Calculated properties

formula & symmetry & system & method & remark & result & observed \\
\hline
Si₅C & I-4m2, no. 119 & +1% [001] uniaxial strain & optB88-vdW & - & average volume per atom 16.8 Å3/atom & - \\
MnP-type FeAs & - & +1.2% (010) biaxial strain & PBE & - & maximum distance from Fe to its first-shell neighbors 2.521 angstrom; strain component in the direction normal to (010) -1.039 % & - \\
SrHfSi₃O₉ & P-6c2, no. 188 & - & r2SCAN & - & crystallographic density D_x 4.316 g/cm^3; average nearest-neighbor distance 1.724 angstrom; lattice constant a 6.617 angstrom; unit-cell edge length c 10.03 angstrom; Sr-site bond length averaged over the 6 nearest neighbours 2.646 angstrom & - \\
GeSi₇ & I-42m, no. 121 & (001) biaxial strain, ε_∥ = -1.5%, ε_⊥ = 0 & PBE & - & average nearest-neighbor distance 2.353 angstrom; shortest Ge nearest-neighbour distance 2.398 angstrom; maximum distance from Ge to its first-shell neighbors 2.398 angstrom & - \\
KNbH3 & Pm-3m & +2% biaxial strain in the (111) plane & PET-OMAD-S (machine-learned potential) & - & average volume per atom 12.4 Å3/atom & - \\
Zr2GeSiO8 & Pmmm & - & SevenNet-l3i5 (machine-learned potential) & - & formation energy from the elements -2.57 eV atom⁻¹ & - \\
In₄AsN₃ & P-43m, no. 215 & - & PBE & - & empirically estimated Vickers hardness 5.662 GPa; longitudinal acoustic velocity (polycrystalline average) 4.750 km s⁻¹; aggregate shear-wave velocity V_S 2.439 km s⁻¹; elastic-constant Debye temperature T_D 304.9 K & - \\
RuNi & R-3m & - & PBE & - & electronic density of states near the Fermi level (within about 0.2 eV) 1.380 states/eV per atom; average Fermi velocity 3.578 10⁵ m/s & - \\
Hf2Sn2S7Se & Cm & - & SevenNet-0 (machine-learned potential) & - & average volume per atom 24.1 Å3/atom & - \\
indium gallium aluminum arsenide InGaAlAs₃ & Imm2, no. 44 & - & PBEsol & - & average volume per atom 24.5 Å3/atom & - \\
h-BN & P63/mmc & +2% uniaxial strain along [0001] & optB88-vdW & - & average volume per atom 9.2 Å3/atom & unstrained BN (P63/mmc): volume = 9.04 Å³/atom (diffraction) \\
CoAg2Al & R-3m & - & PBEsol & - & electronic density of states near the Fermi level (within about 0.2 eV) 0.720 states/eV per atom; average Fermi velocity 3.572 10⁵ m/s; spin polarisation in the vicinity of the Fermi level -56.89 %; max. atomic spin moment m_s 1.779 μ_B & - \\
Sb₈Se₃Te & P3m1, no. 156 & - & r2SCAN & doubtful & electronic density of states near the Fermi level (within about 0.4 eV) 0.422 states/eV per atom & - \\
S & P3₁21, no. 152 & - & PBE+D3(BJ) & - & average electron effective mass 1.30 m₀ & - \\
indium gallium telluride InGaTe₂ & - & 2D sheet & LDA & - & average nearest-neighbor distance 2.641 angstrom; out-of-plane distance between the outermost atoms 5.226 angstrom; lattice constant a 4.106 angstrom; Te-site bond length averaged over the 3 nearest neighbours 2.721 angstrom & - \\
Ti₂Si₃C₅ & P3m1, no. 156 & -1% [0001] uniaxial strain & PBEsol & - & lattice constant a 3.176 angstrom; unit-cell edge length c 12.89 angstrom; crystallographic density D_x 3.541 g/cm^3; average nearest-neighbor distance 1.913 angstrom; shortest Si nearest-neighbour distance 1.853 angstrom; maximum distance from Si to its first-shell neighbors 1.929 angstrom & - \\